DFT results

Ti4WRu3 (space group #123)
functional: r²SCAN
lattice constant a: 3.077 Å
lattice constant c: 12.50 Å
density: 9.522 g/cm³
mean distance to the nearest neighbour: 2.667 Å

PtCu4 (space group #87)
functional: PBEsol
formation energy: -0.09 eV per atom

CoAs2O6 (space group P-31m)
functional: PBEsol+SOC
remark: not the ground state
largest spin moment on one atom: 2.621 μB
largest orbital moment on one atom, in size: 0.155 μB
experiment: ordered moment 2.66 μB (for Co, low-temperature neutron powder diffraction)

TaNb3TiN5 (space group P3m1)
functional: r²SCAN
resistivity from phonons at 300 K (in the basal plane): 42.31 μΩ cm
resistivity from phonons at 300 K (along c): 152.6 μΩ cm
electron-phonon coupling constant λ: 0.410
electrons' mean free path at 300 K: 8.769 nm

Cu3Ge (tricopper germanide) (space group #221)
functional: PBEsol
volume: 12.2 Å³ per atom

Li2MgZnAs2 (space group #115), (2+2) SL
functional: LDA
volume: 17.5 Å³ per atom

ScHfN (space group P-6m2)
functional: HSE06
density of states within about 0.2 eV of the Fermi level: 0.232 states/eV per atom
shear modulus (Hill average): 89.39 GPa
Young's modulus (Hill average): 220.5 GPa
elastic constant C11: 327.0 GPa
elastic constant C12: 84.10 GPa
elastic constant C13: 46.59 GPa

CoAuSn2 (space group #164)
functional: PBEsol
remark: without LO-TO splitting
highest zone-center phonon: 232 cm⁻¹